Band gap: calculated and measured

### marcasite-type FeSe2 (Pnnm)
| source | value | notes |
|---|---|---|
| PBE0 | 2.21 eV | calculated |
| GGA-PBE | 0.36 eV | calculated |
| mBJ | 1.13 eV | calculated |
| GW (G0W0 from PBEsol) | 0.69 eV | calculated |
| r²SCAN | 0.79 eV | calculated |
| measured | 0.9 eV | - |
| measured | 1.0 eV | orthorhombic |

### Li2BaGeSe4 (I-42m)
| source | value | notes |
|---|---|---|
| GGA-PBEsol | 1.20 eV | calculated |
| HSE | 2.27 eV | calculated |
| GGA-PBE | 1.25 eV | calculated |
| GW (G0W0 from r2SCAN) | 3.03 eV | calculated |
| r²SCAN | 1.77 eV | calculated |
| measured | 2.4 eV | tetragonal |

### CuPS3 (P42/mnm)
| source | value | notes |
|---|---|---|
| r²SCAN | 1.41 eV | calculated |
| PBEsol+U | 1.31 eV | calculated |
| HSE | 2.24 eV | calculated |
| GGA-PBEsol | 1.15 eV | calculated |
| DFT-LDA | 1.01 eV | calculated |
| measured | 2.2 eV | 298 K, UV-vis diffuse reflectance |

### Ca2Sn (Pnma)
| source | value | notes |
|---|---|---|
| GGA-PBE | 0.00 eV | calculated |
| HSE | 0.39 eV | calculated |
| r²SCAN | 0.31 eV | calculated |
| GW (G0W0 from r2SCAN) | 0.59 eV | calculated |
| optB88-vdW | 0.00 eV | calculated |
| measured | 0.9 eV | 298 K, from conductivity slope or optical absorption edge, not stated which |

### B2 TiCo
| source | value | notes |
|---|---|---|
| MGGAC | 0.00 eV | calculated |
| r2SCAN+rVV10 | 0.00 eV | calculated |
| r²SCAN | 0.00 eV | calculated |
| HSE | 0.00 eV | calculated |
| DFT-LDA | 0.00 eV | calculated |
| measured | 0 eV | a metal, no gap |

### La2MoO6 (I-42m)
| source | value | notes |
|---|---|---|
| GGA-PBEsol | 3.56 eV | calculated |
| GW (G0W0 from r2SCAN) | 5.82 eV | calculated |
| GGA-PBE | 3.56 eV | calculated |
| r²SCAN | 3.97 eV | calculated |
| PBE0 | 5.93 eV | calculated |
| measured | 3.65 eV | powder, absorption edge from reflection spectrum |

### K8Na3Tl13 (R-3m)
| source | value | notes |
|---|---|---|
| r²SCAN | 0.00 eV | calculated |
| HSE | 0.00 eV | calculated |
| measured | 0 eV | metallic, no gap |

### LuRu4B4 (I41/acd)
| source | value | notes |
|---|---|---|
| r²SCAN | 0.00 eV | calculated |
| measured | 0 eV | a metal, no gap |

### BiGaTeO6 (P312)
| source | value | notes |
|---|---|---|
| HSE | 3.59 eV | calculated |
| GW (G0W0 from r2SCAN) | 4.16 eV | calculated |
| r²SCAN | 2.84 eV | calculated |
| GGA-PBEsol | 2.22 eV | calculated |
| DFT-LDA | 2.36 eV | calculated |
| measured | 3.49 eV | 298 K, UV-vis diffuse reflectance |

### Pr2O3 (P-3m1)
| source | value | notes |
|---|---|---|
| MS2 | 0.27 eV | calculated |
| LAK | 0.60 eV | calculated |
| DFT-LDA | 0.00 eV | calculated |
| GGA-PBEsol | 0.00 eV | calculated |
| r²SCAN | 0.29 eV | calculated |
| measured | 3.8 eV | hexagonal |
| measured | 3.9 eV | single crystal, optical absorption edge |
| measured | 3.5 eV | optical spectra |

### YGa2 (P6/mmm)
| source | value | notes |
|---|---|---|
| GGA-PBE | 0.00 eV | calculated |
| HSE | 0.00 eV | calculated |
| BLYP | 0.00 eV | calculated |
| DFT-LDA | 0.00 eV | calculated |
| optB88-vdW | 0.00 eV | calculated |
| measured | 0 eV | C32, a metal, no gap |

### Ce4Sb3 (I-43d)
| source | value | notes |
|---|---|---|
| r²SCAN | 0.00 eV | calculated |
| r2SCAN+rVV10 | 0.00 eV | calculated |
| measured | 0 eV | Th3P4 type, a metal, no gap |

### IrIn3 (P42/mnm)
| source | value | notes |
|---|---|---|
| GGA-PBE | 0.00 eV | calculated |
| r2SCAN+rVV10 | 0.00 eV | calculated |
| DFT-LDA | 0.00 eV | calculated |
| r²SCAN | 0.00 eV | calculated |
| GGA-PBEsol | 0.00 eV | calculated |
| measured | 0 eV | metallic, no gap |

### low quartz (SiO2)
| source | value | notes |
|---|---|---|
| PBE0 | 8.41 eV | calculated |
| r²SCAN | 6.59 eV | calculated |
| GW (G0W0 from r2SCAN) | 9.75 eV | calculated |
| GW (G0W0 from PBE) | 8.83 eV | calculated |
| HSE | 7.73 eV | calculated |
| measured | 9.0 eV | quartz, approximate |

### LaNi2P2 (I4/mmm)
| source | value | notes |
|---|---|---|
| GGA-PBE | 0.00 eV | calculated |
| PBEsol+SOC | 0.00 eV | calculated |
| HSE | 0.00 eV | calculated |
| GGA-PBEsol | 0.00 eV | calculated |
| DFT-LDA | 0.00 eV | calculated |
| measured | 0 eV | metallic, no gap |

### pyrargyrite Ag3SbS3
| source | value | notes |
|---|---|---|
| GGA-PBE | 0.94 eV | calculated |
| PW91 | 0.95 eV | calculated |
| GGA-PBEsol | 0.42 eV | calculated |
| r²SCAN | 1.13 eV | calculated |
| HSE | 1.65 eV | calculated |
| measured | 1.9 eV | approximate |
| measured | 1.93 eV | optical gap, pyrargyrite, single crystal, 300 K, synthetic crystal, absorption edge |